Simulation summary

According to PET-OMat-S (machine-learned potential), Ga4PN3 in P-43m, cubic has a softest optical mode frequency at q = 0 (negative if unstable) of 149.6 cm-1.
At the DFT-PBEsol level, Al4PBi2Sb in Pmm2, orthorhombic shows a ΔEf of -0.1 eV/atom.
According to MACE-MPA-0 (machine-learned potential), TiV in I4_1/amd, tetragonal has a ΔEf of 0.1 eV/atom.
At the SevenNet-0 (machine-learned potential) level, Cs2Pb2Br3I3 in Pmmm, orthorhombic shows a Hill shear modulus of 6.03 GPa and a Young's modulus (Voigt–Reuss–Hill average) of 16.38 GPa.
At the rev-vdW-DF2 level, InN (indium(III) nitride) in P6_3/mmc, hexagonal shows a bulk elastic modulus of 148 GPa. As measured, InN (wurtzite, P63mc) has a bulk modulus of 144 GPa (X-ray diffraction).
According to DFT (r2SCAN), Hf2Zr2S7Se in Cm, monoclinic has a mean atomic volume of 24 Å^3/atom.
At the DFT (r2SCAN) level, ThO2 (thorium oxide) in Fm-3m, cubic ((001)-plane biaxial strain: +1%) (remark: doubtful) shows a hole effective mass mh* harmonically averaged over directions of 1.260 m_0.
At the optB88-vdW level, Ta2Nb4AsP5 in Cm (remark: doubtful: it includes the strain energy of another functional's geometry) shows a ΔEf of -0.9 eV/atom.
At the revPBE level, SbScAl2O6 in R3, rhombohedral (remark: doubtful: it includes the strain energy of another functional's geometry) shows a ΔEf of -2.4 eV/atom.
According to PET-MAD-S 1.6 (machine-learned potential), a two-dimensional structure of WMoO6 (in-plane εxx = εyy = +1.6%) has an E_strain of 7.777 meV atom⁻¹ and an avg. in-plane σ2D (tension > 0) of 4.382 N/m.
At the GFN1-xTB (tight binding) level, Al3P2As in C222, orthorhombic shows a mean atomic volume of 21 Å^3/atom.
At the GLLB-SC level, 2H-WSe2 in P63/mmc (-0.5% biaxial strain in the (0001) plane) shows a hole effective mass mh* harmonically averaged over directions of 0.874 m_0. When WSe2 (monolayer, P63/mmc) is measured, the hole mass is 0.45 m_e (monolayer, temperature dependence of Shubnikov-de Haas oscillation amplitude).